Calculated properties

- R-Nb2O5 [C2/m], +0.75% biaxial strain in the (100) plane: PET-MAD-S 1.6 (machine-learned potential) atomic volume 14.1 Å^3/atom [expt.: unstrained Nb2O5 (C2/m): volume = 14.64 Å³/atom (diffraction)]
- SrP [Fm-3m, #225]: WC enthalpy of formation -0.78 eV atom⁻¹
- CaSnS3 [Cmcm]: HLE17 calculated smallest valence-to-conduction band gap at the same k-point 0.809 eV [expt.: CaSnS3 (orthorhombic, Pnma): band gap = 1.72 eV (film)]
- PuAl3 [Pm-3m], +4.5% biaxial strain in the (001) plane, other dimensions held: rVV10 net spin moment 0.00 Bohr magnetons per atom